Calculated properties

Q: What does r2SCAN+rVV10 give for FePS$_4$ (P$\bar{4}$2m)?
A: The largest atomic moment is 3.50 μB, the magnetisation is 0.00 T and the lead of parallel spins over the best other order is -89 meV per magnetic atom.

Task: estimate the r2SCAN+U result for Na$_2$CrO$_4$ (Fd$\bar{3}$m).
Answer: volume 12.3 Å³ per atom
As measured, Na2CrO4 (Cmcm) has a volume of 13.84 Å³/atom (diffraction).

Task: estimate the r2SCAN+rVV10 result for CsFeSbBr6 (P-1).
Answer: volume 34.0 Å³ per atom

Task: estimate the r2SCAN+U result for Rb2HgNiF6 (Fm-3m).
Answer: density 5.71 g/cm³ and energy above competing phases -7 meV/atom